Within GGA-PBEsol, K$_{2}$NaI$_{3}$ (space group #71) is found to have an average volume per atom of 39.6 A^3/atom.

Within HSE12s, MgYCo$_{4}$ (space group #216) (remark: doubtful) is found to have an average volume per atom of 17.3 A^3/atom.

Within GGA-PBEsol, BaZn$_{2}$Ni (space group #166) is found to have an average volume per atom of 21.7 A^3/atom.

Within HSE06 hybrid DFT, YCrF$_{6}$ (space group #148) (-3% (0001) biaxial strain) is found to have an average volume per atom of 16.1 A^3/atom.

Ga4Al2N4SbP (space group Cm) (-1.5% biaxial strain in the (100) plane) was studied in r²SCAN+SOC, where its average volume per atom equals 14.3 A^3/atom.

Mg3Zn2Sn (space group P4/mmm) was studied in r²SCAN+SOC, where its average volume per atom equals 19.5 A^3/atom.

stannite-type Cu$_{2}$MnSnSe$_{4}$ (-1% (001) biaxial strain) was studied in r2SCAN meta-GGA, where its average volume per atom equals 23.5 A^3/atom.

ZrPdTe$_{4}$ (space group #164) was studied in rSCAN, where its average volume per atom equals 29.1 A^3/atom.

Within PBEsol+D3, AgZnSO$_{4}$F (space group #15) is found to have an average volume per atom of 11.7 A^3/atom.

Fr$_{2}$CdTe$_{2}$ (space group #72) was studied in PET-MAD-S 1.6 (machine-learned potential), where its average volume per atom equals 48.0 A^3/atom.

W2AlC (space group P63/mmc) (-2.25% biaxial strain in the (10-10) plane) was studied in PET-MAD-S 1.6 (machine-learned potential), where its average volume per atom equals 12.9 A^3/atom.

Within PET-OMat-S (machine-learned potential), Mg$_{6}$LaTi (space group #123) (remark: not the ground state) is found to have an average volume per atom of 23.6 A^3/atom.

Sc2Ni2Sn (space group Immm) was studied in r2SCAN meta-GGA, where its average volume per atom equals 17.1 A^3/atom. Experiment gives Sc2Ni2Sn (P4/mbm) a volume of 17.00 Å³/atom (diffraction).

Within SCAN+rVV10, RbKAu$_{2}$SeS (space group #38) (-1% (001) biaxial strain) is found to have an average volume per atom of 28.9 A^3/atom.

Within GGA-PBEsol, RbFeSe$_{2}$ (space group #15) (-0.8% (010) biaxial strain) is found to have an average volume per atom of 27.4 A^3/atom.

BaSrLaTaO$_{6}$ (space group #8) was studied in optB88-vdW, where its average volume per atom equals 15.9 A^3/atom.